{"formula": "Mg2GeSnN4", "sg": "Pc", "case": "(001) plane strained biaxially by +2%", "xc": "PBE+D3(BJ)", "electron effective mass [m_e]": 0.19}
{"formula": "GaAlAs2", "sg": "Cm", "case": "(001) plane strained biaxially by +1%", "xc": "PBE0@PBE", "calculated band gap [eV]": 2.11}
{"formula": "Rb2NaSbCl6", "sg": "Fm-3m", "case": "lattice parameters set to Rb2CuSbCl6 values", "xc": "DFT-r2SCAN", "mean distance to the nearest neighbour [Å]": 2.775, "mean distance from the Na site to its 6 nearest neighbours [Å]": 2.557}
{"formula": "fcc Cu", "case": "+2.4% [111] uniaxial strain", "experiment": "unstrained Cu (fc cubic, Fm-3m): density = 8.96 g/cm³ (293 K); unstrained Cu (fcc, Fm-3m): a = 3.615 Å", "xc": "DFT (LDA)", "lattice constant a [Å]": 3.538, "density [g/cm³]": 9.536, "mean distance to the nearest neighbour [Å]": 2.476, "shortest distance from Cu to its first shell of neighbours [Å]": 2.476, "longest distance from Cu to its first shell of neighbours [Å]": 2.527, "mean transverse strain [%]": -0.631}
{"formula": "HoCoCrSi2", "sg": "Ibam", "xc": "DFT-PBE", "lattice constant a [Å]": 9.868, "lattice constant b [Å]": 11.04, "lattice constant c [Å]": 5.571}
{"formula": "TiBr3", "case": "two-dimensional crystal, ε_biax = +0.75% in plane", "xc": "MS2", "ionization potential [eV]": 5.57}
{"formula": "BaHfN2", "sg": "R3m", "xc": "DFT-PBE", "electron effective mass [m_e]": 0.38}
{"formula": "Cs2BaZrS4", "sg": "P-3m1", "case": "pressurized to 1 GPa", "xc": "DFT-PBE", "density of states within about 0.2 eV of the Fermi level [states/eV per atom]": 0.949}
{"formula": "Ge3SiO8", "sg": "C2/m", "xc": "DFT-HSE06", "calculated smallest direct gap [eV]": 4.272}
{"formula": "Ti3VC2N2", "sg": "R3m", "case": "(0001) plane strained biaxially by -3%", "xc": "PET-MAD-S 1.6 (machine-learned potential)", "volume [Å³/atom]": 9.3}
{"formula": "WC-type MoN", "experiment": "MoN (P63mc): volume = 10.01 Å³/atom (diffraction)", "xc": "TPSS", "volume [Å³/atom]": 10.2}
{"formula": "ScInGaN3", "sg": "Imm2", "xc": "SCAN", "electron effective mass [m_e]": 0.22}
{"formula": "InGaP2", "sg": "P3m1", "experiment": "InGaP2 (alloy, F-43m): highest zone-centre phonon = 372 cm⁻¹ (infrared transmission)", "xc": "PBEsol+D3(BJ)", "remark": "without LO-TO splitting", "highest zone-center phonon [cm-1]": 368}
{"formula": "Pd3RuGe2Si2", "sg": "Pm", "xc": "AM05", "volume [Å³/atom]": 14.8}
{"formula": "RbFeMo2O8", "sg": "P-3m1", "case": "-1.5% [1-100] uniaxial strain", "xc": "DFT (LDA)", "mean transverse strain [%]": 0.486}
{"formula": "CoPdPt", "sg": "P3m1", "case": "lattice parameters set to CoPdNi values", "xc": "DFT-r2SCAN", "magnetic moment [μB/atom]": 0.89}